Calculated properties

GGA-PBEsol gives tetragonal GeBiGaS4 (I-4m2) (remark: doubtful) a mean density of states in a window of roughly ±0.2 eV centred on E_F of 0.102 states/eV per atom.

LDA predicts that monoclinic VSnAs2Cl2 (P2/m) (P = 0.5 GPa) has a magnetic moment per atom of 0.08 μB per atom.

PW91 gives trigonal indium gallium aluminum phosphide (InGaAlP3) (P3m1) a theoretical E_g of 0.95 eV.

GGA-PBE gives orthorhombic BaPbZrSnO6 (Pmmm) a hole eff. mass (directional harmonic avg.) of 0.604 m_0.

GGA-PBE predicts that rhombohedral KAuC2N2 (R-3) has a heat of formation of -0.16 eV atom⁻¹.

GW (G0W0 from PBE) gives cubic aluminum gallium nitride (Al3GaN4) (Pm-3m) (P = 12 GPa) a theoretical smallest valence-to-conduction band gap at the same k-point of 3.952 eV. Experimentally, Al0.75Ga0.25N (alloy, wurtzite, P63mc) has a band gap of 5.25 eV (film, 300 K, deep-UV photoluminescence).

HSE06@PBE gives trigonal magnesium zinc selenide (MgZn2Se3) (P3m1) (cell parameters taken from MgZn2S3) a theoretical smallest valence-to-conduction band gap at the same k-point of 3.263 eV.

HSE gives monoclinic WSnS3Te (P2_1/m) a theoretical E_g of 0.00 eV.

PBE+D3(BJ) gives Mo2S3Te (Imm2) (at 2 GPa) (remark: doubtful) a m_e* of 0.64 m_0.

GGA-PBEsol predicts that orthorhombic magnesium zinc oxide (MgZnO2) (Pmc2_1) (under uniaxial strain of +1.6% in the [100] direction) (remark: without LO-TO splitting) has a maximum zone-center phonon frequency (no LO-TO splitting) of 549 cm-1.

PBE+U gives orthorhombic manganese nickel oxide (MnNi2O3) (Immm) a maximum spin magnetic moment on a single atom of 4.560 Bohr magnetons.

MACE-MPA-0 (machine-learned potential) gives orthorhombic lead zirconium titanium oxide (Pb3Zr2TiO9) (Amm2) (biaxial ε_∥ = -4.5%, (100) plane) an energy difference ΔE with respect to the unstrained lattice of 39.88 meV per atom and a direction-averaged in-plane stress σ_ip (positive for tension) of -11.01 GPa.

LDA predicts that trigonal tungsten molybdenum rhenium sulfide (WMo2ReS8) (P3m1) has a magnetic moment per atom of 0.00 μB per atom.

LDA predicts that Mn3O4 (Fd-3m) has a mean density of states in a window of roughly ±0.4 eV centred on E_F of 0.586 states/eV per atom, a spin polarisation in the vicinity of the Fermi level of -78.99 % and a maximum spin magnetic moment on a single atom of 3.935 Bohr magnetons. In the lab, Mn3O4 (hausmannite, I41/amd) shows an ordered moment of 3.64 μB (for Mn, 4.7 K, octahedral B site).

PBE+rVV10L+U gives cubic vanadium indium oxide (V2InO4) (Fd-3m) (remark: not the ground state) a magnetic moment per atom of 0.70 μB per atom.

GGA-PBE gives trigonal SnSiGe2 (P3m1) (ordered, space group P3m1, 33% unlike pairs) an average volume per atom of 25.8 Å³ per atom.